{"compound": "CoAl2O4 (cobalt aluminum oxide)", "space_group": "Fd-3m", "system": "start: HSE06", "method": "G0W0@HSE06", "HSE06+G0W0 band gap [eV]": 6.14, "G0W0/HSE06 lowest spin-allowed direct bandgap [eV]": 6.49, "splitting between majority- and minority-spin conduction band edges in HSE06-based G0W0 [eV]": 0.00, "VBM exchange splitting ΔEex (G₀W₀/HSE06) [eV]": 0.00, "measured": "CoAl2O4 (Fd-3m): band gap = 3.9 eV (powder, nanostructure, diffuse reflectance)"}
{"compound": "Mg4VO5", "space_group": "C2/m", "system": "start: HSE06", "method": "G0W0@HSE06", "HSE06+G0W0 band gap [eV]": 4.30, "G0W0/HSE06 lowest spin-allowed direct bandgap [eV]": 4.41, "splitting between majority- and minority-spin conduction band edges in HSE06-based G0W0 [eV]": 0.00, "VBM exchange splitting ΔEex (G₀W₀/HSE06) [eV]": 0.00}
{"compound": "Fe9O10", "space_group": "P-1", "system": "start: HSE06", "method": "G0W0@HSE06", "HSE06+G0W0 band gap [eV]": 1.62, "G0W0/HSE06 lowest spin-allowed direct bandgap [eV]": 1.67, "splitting between majority- and minority-spin conduction band edges in HSE06-based G0W0 [eV]": 0.91, "VBM exchange splitting ΔEex (G₀W₀/HSE06) [eV]": 0.13}
{"compound": "Mg2O3V", "space_group": "P-3m1", "system": "start: HSE06", "method": "G0W0@HSE06", "HSE06+G0W0 band gap [eV]": 3.85, "G0W0/HSE06 lowest spin-allowed direct bandgap [eV]": 4.11, "splitting between majority- and minority-spin conduction band edges in HSE06-based G0W0 [eV]": 0.00, "VBM exchange splitting ΔEex (G₀W₀/HSE06) [eV]": 0.00}
{"compound": "Sr2CuF6", "space_group": "Cmce", "system": "start: HSE06", "method": "G0W0@HSE06", "HSE06+G0W0 band gap [eV]": 8.36, "G0W0/HSE06 lowest spin-allowed direct bandgap [eV]": 8.92, "splitting between majority- and minority-spin conduction band edges in HSE06-based G0W0 [eV]": 0.81, "VBM exchange splitting ΔEex (G₀W₀/HSE06) [eV]": 0.45}
{"compound": "spinel nickel germanate", "system": "start: HSE06", "method": "G0W0@HSE06", "HSE06+G0W0 band gap [eV]": 4.78, "G0W0/HSE06 lowest spin-allowed direct bandgap [eV]": 4.78, "splitting between majority- and minority-spin conduction band edges in HSE06-based G0W0 [eV]": 0.00, "VBM exchange splitting ΔEex (G₀W₀/HSE06) [eV]": 0.00}